First-principles data

Crystal & Space group & Case & Method & Remark & Result & experiment \\
\hline
Cs5GdSe4 & P-4m2 & - & DFT (PBE) & - & net spin moment 0.7 μB/atom & - \\
LiMnRuBr6 & P312 & - & r²SCAN+U+rVV10 & - & mean atomic volume 25 Å3/atom & - \\
NiVF8 & P-1 & - & r²SCAN+U & the magnetic order is undecided & maximum local moment m_max 1.70 μB; μ0M 0.09 T; energy of the lowest non-ferromagnetic order relative to the ferromagnetic state 0.0 meV per magnetic atom & - \\
Gd3TlB4 & P-6m2 & - & r2SCAN meta-GGA & - & shear modulus G 61.3 GPa; elastic modulus (E) 153 GPa & - \\
La2Pt2CdH5 & P4/mbm & - & r²SCAN+D4 & - & mass per unit volume 9.14 g/cm3; Fermi-level density of states 0.42 per eV per atom & - \\
CuCrO4 (cupric chromate) & P4/nmm & - & r²SCAN+U & - & mass per unit volume 3.15 g/cm3 & - \\
CeNi2Ge2 & I4/mmm & - & the free ion's multiplets & - & free-ion μ_eff of the f ion at 300 K 2.6 μB & - \\
ScCrO3 (scandium chromite) & R3c & - & HSE06 hybrid DFT & - & calculated direct band gap 4.62 eV & - \\
Co2SiP & Pmn2_1 & - & r2SCAN meta-GGA & - & bulk elastic modulus 213 GPa & - \\
MgCdZn2Te4 & I-4 & - & r²SCAN+rVV10 & - & net spin moment 0.0 μB/atom & - \\
Nb5Ni2Os11 & Cmmm & - & r2SCAN meta-GGA & - & ΔHf -0.1 eV per atom & - \\
RbMg2Se2Br & Pmc2_1 & - & r²SCANh & - & mean atomic volume 30 Å3/atom & - \\
Lu6MnAs2 & P-62m & - & r2SCAN meta-GGA & - & mean atomic volume 23 Å3/atom & - \\
H3Cl3O2 & Cm & - & r²SCAN+D4 & - & net spin moment 0.0 μB/atom & - \\
MnRu2 & Pnma & - & r2SCAN meta-GGA & - & ΔHf 0.0 eV per atom & - \\
Li4ZrS4 & C2/m & - & an optimally tuned hybrid (PBE-based, with a spin-orbit correction) & - & excess of the minimum direct energy gap over Eg as predicted by the optimally tuned hybrid 0.00 eV & - \\
LiCaH3 & R-3c & - & DD-RSH-CAM & - & calculated Eg 4.3 eV & - \\
RbAlO2 (rubidium aluminate) & P2_12_12_1 & - & DFT (PBE) & - & mean atomic volume 16 Å3/atom & RbAlO2 (Fd-3m): volume = 15.47 Å³/atom (diffraction) \\
β-manganese monoboride & - & transition: Curie & PBE force theorem, mean field & - & mean-field Curie temperature from the magnetic force theorem 1265 K & - \\
Sr2RuCu3As4 & C222 & - & r2SCAN meta-GGA & - & mass per unit volume 6.47 g/cm3; formation energy with respect to competing phases 120 meV per atom; cohesive energy (E_coh) 3.88 eV per atom; Fermi-level density of states 0.47 per eV per atom & - \\
Rb2CoI4 & P2_1/m & - & r²SCAN+U & - & calculated Eg 2.6 eV & - \\
K3Sb4As3 & P-3 & - & DFT (PBE) & - & ΔHf -0.3 eV per atom & - \\
Fe9Rh7 & Pm-3m & - & r2SCAN meta-GGA & - & maximum local moment m_max 3.37 μB; μ0M 1.98 T; modulus of the electron spin polarization P(EF) 73 %; energy of the lowest non-ferromagnetic order relative to the ferromagnetic state 46 meV per magnetic atom & - \\
SnGeS3 & P21/c & - & HSE06 hybrid DFT & - & calculated Eg 2.2 eV & band gap = 2.23 eV \\
Pd2SeCl2 & Imm2 & - & r²SCAN+rVV10 & - & net spin moment 0.0 μB/atom & - \\
Ac2NiMnO6 & I4/m & - & r²SCAN+U & - & volume change on going from antiparallel to parallel spin order -0.21 %; local moment size ratio mFM/m_AFM 1.02 & - \\
chalcopyrite CuBSe2 & - & - & r2SCAN meta-GGA & - & mass per unit volume 5.71 g/cm3; formation energy with respect to competing phases 42 meV per atom; cohesive energy (E_coh) 3.97 eV per atom & - \\
orthorhombic dimanganese boride & - & - & DFT (PBE) & - & mass per unit volume 7.54 g/cm3; formation energy with respect to competing phases -47 meV per atom; cohesive energy (E_coh) 5.09 eV per atom; Fermi-level density of states 0.61 per eV per atom & density = 7.19 g/cm³ (orthorhombic, FeCrB type, single crystal, X-ray diffraction) \\
Mg2Ag & I4/mcm & - & r2SCAN meta-GGA & - & mass per unit volume 4.24 g/cm3; formation energy with respect to competing phases 26 meV per atom; cohesive energy (E_coh) 2.23 eV per atom; Fermi-level density of states 0.31 per eV per atom & - \\
Cs5(O2)F5 & C2/m & - & HSE06+D3 & - & calculated Eg 3.7 eV & - \\
Rb2CuSb & Cmcm & - & HSEsol & - & mean atomic volume 35 Å3/atom & - \\
TiRuOsGe & P4/nmm & - & r2SCAN meta-GGA & - & shear modulus G 133.6 GPa; elastic modulus (E) 343 GPa & - \\